According to DFT-r2SCAN, D022 TaAl3 (I4/mmm) has a lattice constant a of 3.836 Å and a c of 8.505 Å. When it is measured, a = 3.841, c = 8.54 Å (293 K, diffraction).